Benchmark for CsTiF4 (P4/nmm)

Volume
- calculated, r2SCAN meta-GGA: 17.15 Å³/atom
- calculated, r2SCAN+U: 17.24 Å³/atom
- expt.: 16.91 Å³/atom (diffraction)